Computed values

hexagonal Al₃NiY₃Si₂ [P6̄2m, No. 189] | r²SCAN | nearest neighbours (Ni–Al): 2.62 Å | nearest neighbours (Al–Si): 2.70 Å | nearest neighbours (Y–Ni): 2.78 Å
triclinic TaMnMg₂O₆ [P1, No. 1] | r2SCAN+U | net moment: 0.40 μB per atom
orthorhombic Ga₅Rh₆Nb [Immm, No. 71] | r²SCAN | states at the Fermi level: 0.34 per eV per atom
BaMg9Ga2 [I41/amd] | r²SCAN | colour CIELAB (L*): 89 | colour CIELAB (a*): 0.00 | colour CIELAB (b*): -2 | colour CIELAB (C*): 2
TaMoFe4 [P-3m1] | r²SCAN | states at Fermi level with spin-orbit coupling: 0.78 per eV per atom
tetragonal Ga₃Rh₄Ti [P4/mmm, No. 123] | r²SCAN | absorption of a small sphere in water (400 to 700 nm): 9.0 μm²/μm³ | absorption of a small sphere in water (700 to 1350 nm): 5.5 μm²/μm³
triclinic CrCa₂N₃ [P1̄, No. 2] | r²SCAN | hole mass (at 45° from the normal to the ab plane): 1.9 m_e | hole mass (at 24° from the normal to the bc plane): 4.0 m_e | hole mass (at 23° from c): 4.1 m_e
orthorhombic SnZrRh₂ [Pmmn, No. 59] | r²SCAN | field gradient Vzz (Sn): 0.35 ×10²¹ V/m² | field gradient's asymmetry (Sn): 0.53
Sc6FeRu5 [Immm] | r²SCAN | resistivity times mean free path along worst axis: 20.7 ×10⁻¹⁶ Ω m²
C10H10BCl3CuF4N2S2 [P-1] | r2SCAN+rVV10 | mean Bader basin volume (N): 13.5 Å³ | mean Bader basin volume (H): 4.9 Å³ | mean Bader basin volume (Cu): 11.1 Å³ | mean Bader basin volume (B): 1.0 Å³ | mean Bader basin volume (C): 10.4 Å³ | mean Bader basin volume (S): 24.4 Å³
tetragonal InAuSr₂ [P4/mmm, No. 123] | r²SCAN | mean Bader basin volume (Sr): 20.7 Å³ | mean Bader basin volume (Au): 37.4 Å³ | mean Bader basin volume (In): 43.2 Å³
rhombohedral IrNi₂La [R3m, No. 160] | r²SCAN | states at the Fermi level: 0.65 per eV per atom
C16H18CuO10 [P-1] | r2SCAN+rVV10 | volume: 9.0 Å³ per atom [observed: volume = 9.82 Å³/atom (293 K, diffraction)]
cubic CuYbRb₂Cl₆ [Fm3̄m, No. 225] | HSE06 | calculated least direct gap: 1.28 eV
hexagonal V₂AsN [P6₃/mmc, No. 194] | r²SCAN | mean Bader charge (V): 1.35 e | mean Bader charge (As): -0.96 e | mean Bader charge (N): -1.74 e
α-Ti | r²SCAN (remark: metallic, and in good metals electrons carry most of the heat) | electronic thermal conductivity by Wiedemann Franz at 300 K: 16 W/(m K) | bulk over shear modulus: 2.19 | longitudinal sound speed: 6.41 km/s | transverse sound speed: 3.41 km/s | mean sound speed: 3.82 km/s | Debye temperature: 439 K | minimum lattice thermal conductivity: 1.1 W/(m K) [observed: longitudinal speed of sound = 6.1 km/s (isotropic), transverse speed of sound = 3.125 km/s (polycrystal, 295 K), mean speed of sound = 3.499 km/s (Debye average of CRC Handbook measured speeds), Debye temperature = 415 K (α, A3)]
tetragonal Pt₂AcSi₂ [P4/nmm, No. 129] | r²SCAN | states at Fermi level with spin-orbit coupling: 0.50 per eV per atom
KEuPdO3 [C2/m] | r²SCAN | elastic constant (C11): 209 GPa | elastic constant (C12): 67.5 GPa | elastic constant (C13): 39.3 GPa | elastic constant (C22): 266 GPa | elastic constant (C23): 34.9 GPa | elastic constant (C33): 86.7 GPa
ZrTi2Pd4As4 [Pm] | r²SCAN | shear modulus: 54.6 GPa | Young's modulus: 145 GPa | Poisson ratio: 0.32 | density: 8.02 g/cm³ | hydrostatic bulk modulus: 135 GPa | universal anisotropy index: 0.24
trigonal RuLiCsCl₆ [P312, No. 149] | r2SCAN+rVV10 | electron mass (in the ab plane): 8.4 m_e | electron mass (along c): 12 m_e
triclinic CoMgP₂O₇ [P1̄, No. 2] | r2SCAN+U | distance to the next valence band of its spin: 0.11 eV
hexagonal Ga₃Au₂La [P6/mmm, No. 191] | r²SCAN | resistivity times mean free path along worst axis: 13.7 ×10⁻¹⁶ Ω m²
triclinic C₂₄H₃₈N₆O₄P₂PdS₄ [P1̄, No. 2] | r2SCAN+rVV10 | electrons per atom (filled shells, C 2p): 2.8 | band centre from the valence band top (filled shells, C 2p): -5.20 eV | electrons per atom (filled shells, P 3p): 1.4 | band centre from the valence band top (filled shells, P 3p): -6.97 eV | electrons per atom (filled shells, O 2p): 4.6 | band centre from the valence band top (filled shells, O 2p): -4.98 eV
monoclinic Pd₂AgTe₂ [C2/m, No. 12] | r²SCAN | field gradient Vzz (Te): 7.17 ×10²¹ V/m² | field gradient's asymmetry (Te): 0.02
rhombohedral ordered Hf₀.₂₅Zr₀.₇₅Al₂ [R3m, No. 160] | r²SCAN | reflectance (450 nm): 55 % | reflectance (550 nm): 57 % | reflectance (633 nm): 58 % | reflectance (650 nm): 59 %
CaLaNi8B2 [P6/mmm] | r²SCAN | absorption of a small sphere in water (400 to 700 nm): 17 μm²/μm³ | absorption of a small sphere in water (700 to 1350 nm): 4.5 μm²/μm³
hexagonal RhLaAs [P6̄m2, No. 187] | r²SCAN | shear modulus: 29.7 GPa | Young's modulus: 81.6 GPa | Poisson ratio: 0.37 | density: 7.96 g/cm³ | hydrostatic bulk modulus: 104 GPa | universal anisotropy index: 0.70
orthorhombic Ca₄SiN [Cmcm, No. 63] | r2SCAN+rVV10 | log moment slope with log volume: 0.09 | hydrostatic bulk modulus: 27.5 GPa
tetragonal Ru₂CaGeAs [I4mm, No. 107] | r²SCAN | calculated band gap: 0.00 eV
monoclinic NiCoTh₂ [P2₁/m, No. 11] | r²SCAN | interband ε2 (0.5 eV): 42 | interband ε2 (0.75 eV): 44 | interband ε2 (1 eV): 36 | interband ε2 (1.25 eV): 31 | interband ε2 (1.5 eV): 35 | interband ε2 (2 eV): 29
C16H13BrN4O4S [P-1] | HSE06 | calculated least direct gap: 2.44 eV | calculated band gap with spin-orbit coupling: 2.39 eV
tetragonal MoTa₃ [P4/nmm, No. 129] | r²SCAN | plasma frequency: 6.85 eV | rms Fermi velocity: 5.39 ×10⁵ m/s | resistivity times mean free path: 6.30 ×10⁻¹⁶ Ω m² | lowest plasma frequency: 5.27 eV | highest plasma frequency: 7.51 eV | resistivity times mean free path along best axis: 5.18 ×10⁻¹⁶ Ω m²